Formula & Symmetry & Case & Method & Remark & Maximum zone-center phonon frequency (no LO-TO splitting) [cm^-1] & measured \\
\hline
Be2AsI & P3m1, no. 156 & - & PBE+D3(BJ) & without LO-TO splitting & 616 & - \\
ordered Mg0.5Zn0.5Se & P-4m2, no. 115 & - & SevenNet-0 (machine-learned potential) & without LO-TO splitting & 265 & - \\
Ga4TeSeS2 & P3m1 & -3.6% biaxial strain in the (0001) plane, other dimensions held & PBE+D3(BJ) & without LO-TO splitting & 356 & - \\
MgO & F-43m, no. 216 & on the lattice of ZnO & DFT (PBE) & doubtful; without LO-TO splitting & 471 & unstrained MgO (rocksalt, Fm-3m): highest zone-centre phonon = 396 cm⁻¹ (single crystal, 300 K, infrared spectroscopic ellipsometry) \\